* A7 P, -1% isotropic strain within the (0001) plane: r2SCAN+rVV10 mean atomic volume 15.7 Å³/atom; vs experiment: unstrained P (Cmce): volume 19.03 Å³/atom (293 K, diffraction)
* NaLiMgZrSe<sub>4</sub> (P2/m), uniaxial [100] strain of -1.5%: SCAN hole conductivity effective mass (directional harmonic mean) 0.469 m₀
* Pt<sub>2</sub>Co<sub>3</sub>Ni<sub>2</sub>Al<sub>7</sub> (P2/m): DFT (PBEsol) total magnetic moment per atom 0.12 μB/atom
* TiCo<sub>2</sub>NiSi<sub>4</sub> (Pm): DFT (PBEsol) N(E) within ~0.2 eV of E<sub>F</sub> 0.507 states/eV per atom
* In<sub>7</sub>GaP<sub>2</sub>As<sub>6</sub> (Pmm2), under biaxial strain of +2% in the (001) plane, other dimensions fixed: B3LYP theoretical minimum direct band gap 0.525 eV
* BaLaFeHfO<sub>6</sub> (I-4): DFT (PBEsol) (remark: not the ground state) mean atomic volume 13.1 Å³/atom
* Ti<sub>4</sub>CoSe<sub>8</sub> (C2/m): HISS highest spin moment of any atom 1.959 μB
* CoPt<sub>4</sub> (I4/mmm), +1.6% isotropic strain within the (001) plane: r2SCAN+SOC N(E) within ~0.2 eV of E<sub>F</sub> 1.091 states/eV per atom, highest spin moment of any atom 2.165 μB, maximum absolute local orbital moment 0.073 μB